Computed values

- Y3CuSnS7 [P63]: hybrid DFT (HSE06) calculated Eg^dir 2.55 eV
- AgGaSi2As4 [I-4]: hybrid DFT (HSE06) calculated Eg^dir 0.90 eV, calculated electronic band gap Eg with SOC included 0.83 eV
- BaTe2 [P63/mmc]: HSE06+D3 calculated Eg^dir 1.82 eV, calculated density 4.73 g cm⁻³, decomposition energy (negative if stable) 311 meV per atom
- alpha-molybdenum ditelluride: optB86b-vdW calculated Eg^dir 1.03 eV; vs experiment: smallest direct gap = 1.03 eV (room-temperature photoluminescence)
- MgGa(CN2)2(OH) [P1]: r2SCANh calculated Eg^dir 4.20 eV, calculated electronic band gap Eg with SOC included 4.08 eV, calculated density 3.04 g cm⁻³, decomposition energy (negative if stable) 138 meV per atom
- Ge2ON2 [Cmc21]: hybrid DFT (HSE06) calculated Eg^dir 4.56 eV
- BNH [P21/c]: hybrid DFT (HSE06) calculated Eg^dir 5.31 eV
- KBaYWO6 [P42/mmc]: hybrid DFT (HSE06) calculated Eg^dir 3.92 eV, calculated electronic band gap Eg with SOC included 3.91 eV